DFT results

compound & symmetry & case & method & remark & result & lab value \\
\hline
Ti2VMo2 & R-3m & - & PBEsol & - & elastic constant C33 279.0 GPa; elastic constant C44 63.70 GPa; Poisson's ratio (Hill average) 0.368; longitudinal speed of sound in a polycrystal 5.828 km/s; transverse speed of sound in a polycrystal 2.664 km/s; elastic Debye temperature 362.7 K & - \\
Ce2In & #194 & - & HSE03 & - & density of states within about 0.2 eV of the Fermi level 0.596 states/eV per atom; spin polarisation near the Fermi level 35.43 %; largest spin moment on one atom 1.304 μB & - \\
RuPdP & F-43m & - & MACE-MPA-0 (machine-learned potential) & - & shear modulus (Hill average) 65.18 GPa; Young's modulus (Hill average) 176.9 GPa; elastic constant C11 361.5 GPa; elastic constant C12 129.0 GPa; elastic constant C44 43.34 GPa; Poisson's ratio (Hill average) 0.357 & - \\
TiSiC2 & P3m1 & (11-20) surface, 4.9 Å film & r2SCAN & - & ionization potential 4.29 eV & - \\
Ga2Al2NP3(010) & #8 & 3.7 Å thick layer & PET-OMAD-S+D3(BJ) (machine-learned potential) & - & surface energy 0.99 J/m2 & - \\
Mg2Co3Ga & - & (10-10) film, about 8 Å thick (on the ordered crystal's own axes), with Cu for the outermost Co & PBEsol & - & work function 3.96 eV & - \\
LaMn4Al8 & #139 & neutral interstitial manganese (Mn_{i}), pure-element reservoirs, 26-atom supercell & MACE-MPA-0 (machine-learned potential) & not the ground state & formation energy 2.02 eV & - \\
Ru2PtGa3 & P4/mmm & - & PBEsol & - & bulk modulus 216 GPa & - \\
T′-phase La2CuO4 & - & gadolinium dopant on a lanthanum site (GdLa), 1 of 10 replaced & PBEsol & - & density of states within about 0.4 eV of the Fermi level 0.256 states/eV per atom; spin polarisation near the Fermi level 7.99 %; net spin moment of the cell 6.987 μB; largest spin moment on one atom 6.844 μB & - \\
TlCl & #225 & - & PBEsol & - & volume 31.7 Å³/atom & TlCl (Pm-3m): volume = 29.68 Å³/atom (diffraction) \\
Zr2N2O(101) & #139 & 11.3 Å thick layer & HISS & - & electron affinity 2.18 eV & - \\
Ca2Al2O5 & #69 & zinc dopant on an aluminum site (ZnAl) (4-fold site), 1 of 8 replaced & optB88-vdW & doubtful: the moment doesn't fit the electron count, so bands are partly filled on this k-mesh & net spin moment of the cell 0.760 μB; largest spin moment on one atom 0.089 μB & - \\
TiTaW4 & Cmmm & - & HSE03 & - & density of states within about 0.4 eV of the Fermi level 0.627 states/eV per atom & - \\
Ba2GeBi2(010) & #12 & 6.9 Å thick layer & sX-LDA & - & ionization potential 3.28 eV & - \\
SrGe2As2 & #166 & 2D form, 2-layer & HSEsol & - & theoretical smallest direct gap 0.431 eV & - \\
TaPd & P4/nmm & Na substituting for Ta, 1 in 16 & PET-OMAD-S (machine-learned potential) & - & substitution energy 2.47 eV & - \\